Formula; Space group; System; Theory; Remark; Result; observed
MoS2; -; sheet, +1% biaxial strain in its plane; PBEsol; -; computed direct band gap 1.677 eV; -
Co7Ti4Ge3Si3; No. 160; -3% (0001) biaxial strain; PBEsol; -; mean atomic volume 11.8 Å³ per atom; -
ordered Ga0.4Al0.6Sb; No. 119; P = 6 GPa; PW91; -; hole effective mass m_h* harmonically averaged over directions 0.170 m_0; -
tungsten(VI) oxide; No. 221; ε_biax = +1.6% in the (110) plane, all other strains zero; WC; -; computed bandgap energy 0.37 eV; WO3 (P21/c): band gap = 2.8 eV (n-type)
PbHfSi3O9; P-6c2; -; MACE-MPA-0 (machine-learned potential); -; lowest ω_opt(Γ) (< 0 if imaginary) 11.97 cm^-1; -
rock-salt LaS; Fm-3m; -; PBE+D3(BJ); without LO-TO splitting; maximum zone-center phonon frequency (no LO-TO splitting) 268 cm^-1; -
BePbSTe; R3m; -; rev-vdW-DF2; doubtful; mean density of states in a window of roughly ±0.2 eV centred on E_F 0.260 states/eV per atom; -
Mo4S3Se4Te; No. 8; -1.6% [010] uniaxial strain; PBE+D3(BJ); -; mean atomic volume 19.2 Å³ per atom; -
W-Fe compound WFe; No. 65; ε_biax = -3.6% in the (001) plane, all other strains zero; r2SCAN; -; "mean density of states in a window of roughly ±0.4 eV centred on E_F 0.610 states/eV per atom; highest spin magnetic moment among all atomic sites 2.258 μB"; -
Ga6NP2As3; No. 156; -; PBEsol; -; "D_calc 5.009 g/cm^3; mean NN distance 2.289 Å; lattice parameter a 3.821 Å; lattice parameter c 18.85 Å; first-shell ⟨d⟩ at the Ga site 2.341 Å"; -
Sr4BiNbO8 (strontium bismuth niobium oxide); No. 12; -; PBE; doubtful; average electron effective mass 2.53 m_0; -
anhydrite (calcium sulfate); -; -1.6% (001) biaxial strain; PBEsol; -; "lattice parameter a 6.882 Å; b-axis lattice constant 6.084 Å; lattice parameter c 7.039 Å; D_calc 3.068 g/cm^3; mean NN distance 1.628 Å; distance from calcium to the closest atom in its first coordination shell 2.355 Å"; "CaSO4 (Cmcm): a = 6.996, b = 6.238, c = 6.991 Å (diffraction, on the paper's own axes); unstrained CaSO4 (Cmcm): density = 2.96 g/cm³ (anhydrous)"
NaHV2O6; No. 146; -; PBEsol; -; "D_calc 3.425 g/cm^3; mean NN distance 1.690 Å; lattice parameter a 4.771 Å; lattice parameter c 16.37 Å; mean distance d_avg of the 6 nearest atoms from the Na site 2.412 Å"; -
Zn2Sn3O8 (zinc tin oxide); No. 186; -; PBEsol; -; "lattice parameter a 6.268 Å; lattice parameter c 9.302 Å; D_calc 6.452 g/cm^3; mean NN distance 2.032 Å; distance from oxygen to the closest atom in its first coordination shell 2.007 Å; longest O bond length in the first coordination shell 2.271 Å"; -
AlNbO4; P-421m; -; HSE06; -; computed direct band gap 4.400 eV; -
SnCsClI2; No. 47; -; LDA; -; average electron effective mass 0.75 m_0; -
Hf6ZrN7; C2/m; +2.4% biaxial strain in the (001) plane, other dimensions held; PET-OMat-S (machine-learned potential); -; "ΔE vs. the undeformed cell 23.41 meV/atom; average in-plane stress (σ_xx + σ_yy)/2 (tensile > 0) 12.57 GPa"; -
In2NAs; No. 160; +1% [0001] uniaxial strain; LDA; -; mean density of states in a window of roughly ±0.2 eV centred on E_F 0.154 states/eV per atom; -
Li2MgZrO4 (lithium magnesium zirconium oxide); No. 119; -; GLLB-SC; -; computed direct band gap 6.275 eV; -
In-Sn compound InSn2; No. 3; -; PET-MAD-S 1.6 (machine-learned potential); -; mean atomic volume 27.4 Å³ per atom; -
Ga6Se5S; Cm; -; PBE+D3(BJ); -; average electron effective mass 0.12 m_0; -
LuYAl2O6 (lutetium yttrium aluminum oxide); No. 123; P = 4.5 GPa; LAK; -; computed direct band gap 4.313 eV; -
Zr2S2SeTe; -; sheet; PET-OMat-S (machine-learned potential); -; formation energy from the elements -1.20 eV/atom; -
NaAsF4; No. 166; -; PET-MAD-S 1.6 (machine-learned potential); without LO-TO splitting; maximum zone-center phonon frequency (no LO-TO splitting) 437 cm^-1; -
Co-Cu compound CoCu; No. 12; -; EAM (force field); -; mean atomic volume 11.5 Å³ per atom; -
wurtzite cadmium telluride; -; -3% (0001) biaxial strain; LDA; -; mean atomic volume 32.3 Å³ per atom; unstrained CdTe (F-43m): volume = 34.01 Å³/atom (diffraction)
Hf2S2SeTe; Pm; -1% uniaxial strain along [010]; PBE+D3(BJ); -; "lattice parameter a 6.262 Å; b-axis lattice constant 3.537 Å; lattice parameter c 13.00 Å; D_calc 7.242 g/cm^3; mean NN distance 2.595 Å; distance from tellurium to the closest atom in its first coordination shell 2.836 Å"; -
Al2ScB5P8; No. 8; -; PBEsol; -; computed direct band gap 0.309 eV; -
Pb3ZrSn2O9 (lead zirconium tin oxide); No. 25; -0.5% (001) biaxial strain; r2SCAN; -; "longest O bond length in the first coordination shell 2.218 Å; out-of-plane strain normal to (001) 0.472 %"; -
vanadium diselenide; -; free-standing 2D crystal, with the lattice vectors of NbSe2; LDA; -; magnetization M 0.08 μB/atom; -
argutite (germania); -; -; r2SCAN; without LO-TO splitting; maximum zone-center phonon frequency (no LO-TO splitting) 851 cm^-1; highest zone-centre phonon = 870 cm⁻¹ (rutile, B2g Raman)
boron nitride; No. 216; -; LDA; -; mean atomic volume 5.8 Å³ per atom; volume = 5.91 Å³/atom (diffraction)